## Ag1 Ga1 P2 S6 [C2]
r2SCAN+D3(BJ) results
volume per atom: 20 Å³ per atom

## Ba2 In2 O5 [C2/m]
PBEsol results
volume per atom: 17 Å³ per atom
experiment: Ba2 In2 O5 (Ima2): volume = 16.97 Å³/atom (diffraction)

## Ba2 Si1 Te4 [P2_1/m]
PET-OMat-S (machine-learned potential) results
volume per atom: 39 Å³ per atom

## CrCdO6I [P312]
PET-OMat-S (machine-learned potential) results
remark: not the ground state
volume per atom: 13 Å³ per atom

## Pb1 Se1 Sn1 Te1 [Pmm2]
PBEsol results
volume per atom: 30 Å³ per atom

## Hf2 Pt1 Si3 [Fmmm]
r²SCAN results
volume per atom: 17 Å³ per atom

## Ag3 Au5 Ti4 [Imm2]
r²SCAN results
volume per atom: 17 Å³ per atom

## chalcopyrite AgInSe2 [I-42d]
MN15 results
volume per atom: 28 Å³ per atom
experiment: volume = 27.00 Å³/atom (diffraction)

## MgVI4 [P2/m]
rVV10 results
volume per atom: 33 Å³ per atom

## In1 S3 Si1 [C2/m]
r2SCAN+D3(BJ) results
volume per atom: 22 Å³ per atom

## Cd1 N12 Zn1 [P1]
PBEsol results
volume per atom: 15 Å³ per atom

## Ag1 O2 Ra2 Re1 S4 [I4/mmm]
r²SCAN results
volume per atom: 22 Å³ per atom